Simulation summary

Q: What does LDA give for CaAgGaSb2 (#156) (+1% (0001) biaxial strain)?
A: The density of states within about 0.2 eV of the Fermi level is 0.297 states/eV per atom.

Q: What does WC give for TiMoS3 (#11)?
A: The density of states within about 0.2 eV of the Fermi level is 0.379 states/eV per atom.

Task: estimate the LDA result for NaLiHg2Te2 (#164).
Answer: density of states within about 0.2 eV of the Fermi level 0.419 states/eV per atom

Q: What does WC give for NaCuInS3 (#44)?
A: The density of states within about 0.2 eV of the Fermi level is 0.430 states/eV per atom.

Q: What does PBE give for ZrW3Si4 (#25)?
A: The density of states within about 0.2 eV of the Fermi level is 0.425 states/eV per atom.

Q: What does r²SCAN give for HfSnS4 (#65)?
A: The density of states within about 0.2 eV of the Fermi level is 0.033 states/eV per atom.

Q: What does LDA give for hexagonal NiTe?
A: The density of states within about 0.2 eV of the Fermi level is 0.611 states/eV per atom and the mean Fermi velocity is 4.976 10⁵ m/s.

Task: estimate the PBEsol result for Cs2WBr3I3 (R3m).
Answer: density of states within about 0.2 eV of the Fermi level 1.143 states/eV per atom

Task: estimate the RPBE result for ReNbTe4 (#156) (pressurized to 6 GPa).
Answer: density of states within about 0.2 eV of the Fermi level 0.560 states/eV per atom

Q: What does WC give for TiNbO4 (#115)?
A: The density of states within about 0.2 eV of the Fermi level is 0.670 states/eV per atom, the spin polarisation near the Fermi level is 85.76 % and the largest spin moment on one atom is 0.364 μB.

Task: estimate the LAK result for SrLaFeTiO6 (F-43m) (+1.5% uniaxial strain along [111], other dimensions held).
Answer: density of states within about 0.2 eV of the Fermi level 0.472 states/eV per atom, spin polarisation near the Fermi level -25.84 % and largest spin moment on one atom 2.356 μB

Task: estimate the r2SCAN+rVV10 result for Na4RuPtSb4 (C2/m).
Answer: density of states within about 0.2 eV of the Fermi level 0.346 states/eV per atom

Q: What does PBE give for Cd2Bi (#69)?
A: The density of states within about 0.2 eV of the Fermi level is 0.456 states/eV per atom and the energy relative to the P6/mmm structure is -39.77 meV/atom.

Q: What does r²SCAN give for fcc Ru?
A: The density of states within about 0.2 eV of the Fermi level is 1.036 states/eV per atom, the mean Fermi velocity is 7.106 10⁵ m/s, the shear modulus (Hill average) is 201.8 GPa, the Young's modulus (Hill average) is 504.1 GPa, the elastic constant C11 is 511.8 GPa and the elastic constant C12 is 245.9 GPa.
When Ru (P63/mmc) is measured, the Young's modulus is 414 GPa (static). When Ru (hcp, P63/mmc) is measured, the shear modulus is 173 GPa.

Q: What does LDA give for SiNb3C2N2 (#187)?
A: The density of states within about 0.2 eV of the Fermi level is 0.344 states/eV per atom.

Q: What does PBEsol give for TaNbRu2Co2 (#44) ([010] axis strained by -1.5%, remaining dimensions unchanged)?
A: The density of states within about 0.2 eV of the Fermi level is 1.321 states/eV per atom, the energy relative to the unstrained cell is 4.475 meV/atom and the uniaxial stress, positive in tension is -6.851 GPa.

Q: What does vdW-DF-cx give for Ag5CuSn2 (#25)?
A: The density of states within about 0.2 eV of the Fermi level is 0.278 states/eV per atom.

Task: estimate the LAK result for NbAlB4 (#47).
Answer: density of states within about 0.2 eV of the Fermi level 0.197 states/eV per atom

Q: What does AM05 give for L12 Ni3Fe (Pm-3m)?
A: The density of states within about 0.2 eV of the Fermi level is 0.728 states/eV per atom, the mean Fermi velocity is 3.278 10⁵ m/s, the spin polarisation near the Fermi level is -58.42 % and the largest spin moment on one atom is 2.756 μB.
As measured, Ni3Fe (Pm-3m) has an ordered moment of 2.75 μB (for Fe, neutron diffraction).

Task: estimate the PBE result for anti-NiAs-type NbN (+0.8% (0001) biaxial strain).
Answer: density of states within about 0.2 eV of the Fermi level 0.214 states/eV per atom, mean Fermi velocity 4.576 10⁵ m/s, energy relative to the unstrained cell 2.933 meV/atom and mean in-plane stress, positive in tension 5.509 GPa

Q: What does r²SCAN give for HfVN2 (#123) (remark: not the ground state)?
A: The density of states within about 0.2 eV of the Fermi level is 0.339 states/eV per atom, the mean Fermi velocity is 4.740 10⁵ m/s, the spin polarisation near the Fermi level is 44.39 % and the largest spin moment on one atom is 1.876 μB.

Task: estimate the LDA result for ZrCu (Pm-3m) (+1.5% biaxial strain in the (001) plane).
Answer: density of states within about 0.2 eV of the Fermi level 1.278 states/eV per atom, mean Fermi velocity 3.217 10⁵ m/s, energy relative to the unstrained cell 0.865 meV/atom and mean in-plane stress, positive in tension 0.895 GPa

Q: What does PBE give for IrRhPt6 (#187)?
A: The density of states within about 0.2 eV of the Fermi level is 1.841 states/eV per atom.

Q: What does r²SCAN give for NiPdGe2 (#31) (-1.5% (001) biaxial strain)?
A: The density of states within about 0.2 eV of the Fermi level is 0.291 states/eV per atom, the energy relative to the unstrained cell is 4.780 meV/atom and the mean in-plane stress, positive in tension is -3.343 GPa.

Task: estimate the PBEsol result for In2NAs (#160).
Answer: density of states within about 0.2 eV of the Fermi level 0.160 states/eV per atom

Task: estimate the rev-vdW-DF2 result for CoCu2Al6 (#139) (pressurized to 3 GPa).
Answer: density of states within about 0.2 eV of the Fermi level 0.401 states/eV per atom

Q: What does PBE+D3(BJ) give for CdSiN2 (#187)?
A: The density of states within about 0.2 eV of the Fermi level is 0.480 states/eV per atom and the mean Fermi velocity is 3.723 10⁵ m/s.

Task: estimate the TPSS result for SnCd2Se2Te (Immm) (on the lattice of SnGe2Se2Te).
Answer: density of states within about 0.2 eV of the Fermi level 0.199 states/eV per atom

Task: estimate the PBEsol result for MnCoPd3Fe3 (Pmm2).
Answer: density of states within about 0.2 eV of the Fermi level 0.918 states/eV per atom, spin polarisation near the Fermi level -65.60 % and largest spin moment on one atom 3.605 μB

Task: estimate the PBE result for ordered Cs0.5Rb0.5 (#123) (-2.4% (001) biaxial strain).
Answer: density of states within about 0.2 eV of the Fermi level 1.008 states/eV per atom and mean Fermi velocity 4.752 10⁵ m/s

Task: estimate the PBE result for CrWMoC2 (#160).
Answer: density of states within about 0.2 eV of the Fermi level 0.624 states/eV per atom, Drude plasma energy (mean over directions) 4.489 eV, Drude plasma energy (in the basal plane) 4.930 eV, Drude plasma energy (along c) 3.443 eV, resistivity times mean free path, ρλ (mean over directions) 9.478 10⁻¹⁶ Ω m² and resistivity times mean free path, ρλ (in the basal plane) 7.801 10⁻¹⁶ Ω m²

Task: estimate the PBE result for AgPd (#156) (+2.4% (11-20) biaxial strain).
Answer: density of states within about 0.2 eV of the Fermi level 0.766 states/eV per atom, mean Fermi velocity 4.273 10⁵ m/s, energy relative to the unstrained cell 11.20 meV/atom and mean in-plane stress, positive in tension 4.468 GPa